First-principles data

With PBEsol+D3(BJ), we obtain for a two-dimensional structure of 2H-SnS2 [P-3m1] (4 layers) an EA of 5.19 eV. As measured, SnS2 (P-3m1) has an electron affinity of 4.16 eV (single crystal, 300 K, slight surface contamination, possible band bending, XPS and IPES).
Calculations on B-alpha CsSnI3 with GGA-PBE yield a cell volume per atom of 49.6 Å³/atom. When CsSnI3 (Pnma) is measured, the volume is 43.59 Å³/atom (300 K, diffraction).
Calculations on ordered MnSi0.5Ge0.5 [P2_1] with GGA-PBEsol yield a N(E) within ~0.2 eV of EF of 0.744 states/eV per atom, a degree of spin polarisation around EF of -36.24 % and a largest on-site spin moment of 1.142 Bohr magnetons.
Calculations on Hg4Zn6Te5SSe4 [Pm] with PET-OMat-S (machine-learned potential) yield an E_form of -0.38 eV per atom.